Formula, Symmetry, System, expt., Functional, Calculated lowest direct bandgap [eV]
2H-zinc(II) sulfide, -, -, "band gap 3.91 eV (2H, 2 K, gap at Gamma)", LAK, 3.113
Li3As, Fm-3m, -, -, HSE03, 2.905
rhombohedral SnPS3, R-3, "2D sheet, 1 layer", -, rev-vdW-DF2, 1.862
YNbO4, P2/c, "(001) surface, 10.5 Å film", "bulk YNbO4 (C2/c): band gap 4.1 eV (powder, absorption edge and luminescence excitation)", DFT (PBE), 3.598
α-LiSiNO (100) surface, -, 10.4 Å film, -, HSE06@PBE, 5.148
rhombohedral InGaN2, R-3m, -, "In0.5Ga0.5N (alloy, wurtzite, P63mc): band gap 1.75 eV (film, 295 K, optical absorption)", optB88-vdW, 0.515
orthorhombic In3Ga2P3As2 (100) surface, Imm2, 8.3 Å film, -, DFT (PBE), 1.036
monoclinic gallia (100) surface, -, 6.1 Å film, "bulk Ga2O3 (β, C2/m): smallest direct gap 4.9 eV (ARPES)", HSE06@PBE, 3.692
2-manganese tetraphosphide, -, -, "MnP4 (monoclinic 8-layer (8L), C2/c): band gap 0.28 eV (single crystal, thermal gap, twice the resistivity activation energy, resistivity vs temperature)", r2SCAN meta-GGA, 0.723
cubic potassium bromoplatinate (111) surface, -, 11.5 Å film, -, HSE06@PBE, 2.366
trigonal GaAlTe2, P3m1, -, -, HSE06@PBE, 1.630
monoclinic Sr3Ca2O5 (010) surface, C2/m, 5.2 Å film, -, DFT-LDA, 1.324
MgGeO3, C2/m, "(001) surface, 11.8 Å film", "bulk MgGeO3 (Pbca): optical gap 5.68 eV (polycrystal, 295 K, diffuse reflectance)", DFT (PBE), 2.540
MgSiO3 (magnesium metasilicate), -, "slab model of the (100) surface, about 10 Å thick (on the ordered crystal's own axes)", -, DFT (PBEsol), 3.191
orthorhombic MgZn2O3 (010) surface, Imm2, 19.4 Å film, "MgZn2O3 (alloy, P63mc): band gap 3.99 eV (film, optical transmission)", HSE06@PBE, 3.301
SrPbCl4, -, "(11-20) film, about 8 Å thick ({110} on the underlying cubic axes), with Ge for the outermost Pb", -, r2SCAN meta-GGA, 3.593
trigonal InGaP2 (11-20) surface, P3m1, 8.0 Å film, "bulk Ga0.5In0.5P (alloy, F-43m): band gap 1.9 eV (298 K, direct, random alloy (disordered Ga/In))", DFT (PBEsol), 1.770
1T-SnSSe, -, "2D sheet, 5 layers", -, PBE0@PBE, 1.991
trigonal CuI (cuprous iodide), P3m1, -, "CuI (γ, cubic, F-43m): band gap 3.12 eV (direct, at low temperature)", HSE06 hybrid DFT, 2.938
monoclinic HfZrO4 (HZO), P21/m, "(010) facet, 5.4 Å film", -, PBE0@PBE, 5.471
monoclinic ZnP2O6 (zinc metaphosphate), C2/c, "(001) facet, 4.7 Å film", -, PBE0@PBE, 5.410
rhombohedral La2WO6 (11-20) surface, R-3, 6.4 Å film, -, HSE06@PBE, 4.960
cubic LiZnN (lithium zinc nitride), F-43m, "(110) facet, 8.7 Å film", bulk LiZnN (F-43m): band gap 1.91 eV (at an unstated temperature), HSE06@PBE, 1.469
B1 lead(II) selenide, -, -, "smallest direct gap 0.29 eV (rocksalt, 300 K)", HSE06 hybrid DFT, 0.892